Calculated properties

Pd-Au-In compound Pd2AuIn (P4/mmm, no. 123) by DFT (r2SCAN) → Debye temperature from elastic wave velocities 272.7 K
InGaB2N4 (P3m1, no. 156) by DFT (LDA) → transverse elastic wave velocity in the polycrystal 3.666 km/s, Debye temperature from elastic wave velocities 585.9 K
ordered AlP0.5As0.5 (R3m, no. 160), under biaxial strain of -1.6% in the (10-10) plane by hybrid DFT (HSE06) → volume 21.2 Å3/atom
copper germanide (Cu8Ge) (I4/mmm, no. 139) by PET-OMat-S (machine-learned potential) → elastic stiffness constant C44 63.44 GPa, Hill-averaged Poisson ratio 0.356, v_L (polycrystal) 4.540 km/s, transverse elastic wave velocity in the polycrystal 2.147 km/s, Debye temperature from elastic wave velocities 312.2 K
kesterite Cu2ZnSnS4, at 8 GPa by hybrid DFT (HSE06) → effective mass of electrons 0.20 m₀
rubidium thallium chloride (Rb2TlCl5) (I4mm, no. 107) by DFT (PBEsol) → median of the optical transition energies 8.033 eV
Fe-Co-Pd compound Fe5Co2Pd (I-4m2, no. 119), under biaxial strain of +1.5% in the (001) plane by SevenNet-0 (machine-learned potential) (remark: doubtful: it relaxed to a cell whose proportions differ from the given one's by over 8%) → energy relative to the unstrained structure 2.458 meV/atom, average in-plane stress (σ_xx + σ_yy)/2 (tensile > 0) 2.349 GPa
C6H10Cl4N4Sn (P-1) by HSE06+D3 → volume 14.1 Å3/atom
In2AlSb2As (P3m1, no. 156) by hybrid DFT (HSE06) → theoretical E_g (direct) 0.187 eV
Sc2HfIn (P4/mmm) by DFT (LDA) → volume 21.2 Å3/atom
LiNiO6I (P312, no. 149) by DFT (PBEsol) → volume 11.0 Å3/atom
Cu4ZnCdGe2S2Se6 (Cm, no. 8), at 3 GPa by CAM-B3LYP → theoretical E_g (direct) 3.849 eV
K3Na2AuO2Te (P-4m2), +1% biaxial strain in the (001) plane by RS-DDH+SOC → theoretical E_gap 3.47 eV
cadmium sulfide (CdS) (P63mc, no. 186) by DFT (LDA) → volume 24.2 Å3/atom [lab value: CdS (F-43m): volume = 24.81 Å³/atom (diffraction)]
ZrGe (Pnma), at 2 GPa by DFT (PBEsol) → volume 18.1 Å3/atom
monoclinic Ba2BiTaO6 by hybrid DFT (HSE06) → theoretical E_gap 3.44 eV [lab value: Ba2BiTaO6 (R-3): band gap = 3.2 eV (film, 40 nm, optical absorption)]
Ti4N3O (Cmmm), on the lattice of Ti4C3O by PBEsol+DMFT → maximum dynamically screened moment of a d shell in the paramagnetic state 0.102 Bohr magnetons, maximum instantaneous local moment of a d shell 1.450 Bohr magnetons, mass enhancement m*/m 1.230
Pt-In compound PtIn4 (Im-3m, no. 229) by DFT (r2SCAN) → crystallographic density D_x 8.654 g/cm3, average nearest-neighbor distance ⟨d_NN⟩ 2.732 Å, lattice parameter a 6.309 Å, average distance from the Pt site to its 8 nearest neighbors 2.732 Å
Hf4N3 (R-3m), +3% biaxial strain in the (0001) plane by DFT (r2SCAN) → theoretical E_gap 0.00 eV
Te3As4 (R-3m), -2.4% biaxial strain in the (0001) plane by r²SCAN+D3(BJ) → energy relative to the unstrained structure 8.748 meV/atom, average in-plane stress (σ_xx + σ_yy)/2 (tensile > 0) -2.114 GPa
Mg2NF (I41/amd, no. 141) by r²SCAN+D3(BJ) → ΔH_f -2.13 eV/atom
AgCNS (C2/c, no. 15), [100], [010] shear strain component = +2.25% by evGW0@r²SCAN → theoretical E_g (direct) 4.192 eV
zinc indium tin arsenide (ZnIn2SnAs4) (I-42m, no. 121) by SG4 → ΔH_f -0.12 eV/atom
Ge3SSe3Te2 (P3m1), -1.2% biaxial strain in the (0001) plane by r²SCAN+D3(BJ) → lattice strain Δd/d_0 of the (0001) planes 0.882 %